At the MACE-MPA-0 (machine-learned potential) level, ErTlS2 (R-3m) shows a cell volume per atom of 26.0 Å^3/atom. Experiment gives it a volume of 25.41 Å³/atom (diffraction).

At the HSE06+D3 level, CHF3 (P63) (at 8 GPa) (remark: doubtful) shows an orientationally averaged effective hole mass (harmonic average) of 6.268 mₑ.

According to PBE0, Cu2ZnSiTe4 (Ama2) (remark: doubtful: it includes the strain energy of another functional's geometry) has an energy difference ΔE with respect to the I-42m ordered configuration of 4.688 meV atom⁻¹.

At the HSE06 level, Y2Zn2In (P4/mbm) (remark: doubtful) shows an electronic density of states near the Fermi level (within about 0.2 eV) of 0.493 states/eV per atom.

At the PBEsol level, Co2Pt (P-3m1) shows a formation energy from the elements of 0.02 eV/atom.

According to r2SCAN, KGa6 (Pm-3m) has a unit cell dimension a of 5.982 angstrom, a ρ_calc of 3.549 g/cm^3 and an avg. NN distance rNN of 2.635 angstrom.

At the Hartree-Fock level, YCuSTe (P21/c) (+1.5% shear strain between [010] and [100]) shows a theoretical lowest direct bandgap of 6.700 eV.

According to SevenNet-0 (machine-learned potential), Ni8In2Sb (C2/m) has a bulk modulus B of 143 GPa.

According to PET-MAD-S 1.6+D3(BJ) (machine-learned potential), RbPbAs (P63mc) (remark: without LO-TO splitting) has a highest phonon wavenumber at q = 0 (without LO–TO splitting) of 182 1/cm.

At the LDA level, Ga5N3As2 (Cm) shows an electronic density of states near the Fermi level (within about 0.2 eV) of 0.045 states/eV per atom.

At the r2SCAN level, Hg3Sn3Se4Te2 (C2/m) (lattice fixed to that of Pb3Sn3Se4Te2) shows a theoretical E_gap of 0.00 eV.

According to HSE06, LiAl2NbO6 (R3) has a CBM effective mass of 2.43 mₑ.

At the SevenNet-l3i5 (machine-learned potential) level, Mo3Si4C7 (R3m) shows a formation energy from the elements of 0.12 eV/atom.

At the PBEsol level, Pt6AgAu (P4/mmm) (+1.5% (001) biaxial strain) (remark: doubtful) shows a total energy per atom referenced to zero strain of 4.064 meV atom⁻¹.

According to HSE06, In3Ga4P6As (Cm) (remark: doubtful: it includes the strain energy of another functional's geometry) has a formation energy from the elements of -0.41 eV/atom.

At the r2SCAN level, Ba2SrI6 (P-62m) shows a ρ_calc of 5.060 g/cm^3, an avg. NN distance rNN of 3.544 angstrom, a unit cell dimension a of 9.199 angstrom, a length of lattice vector c of 5.033 angstrom and an average I-site bond length (first coordination sphere) of 3.902 angstrom.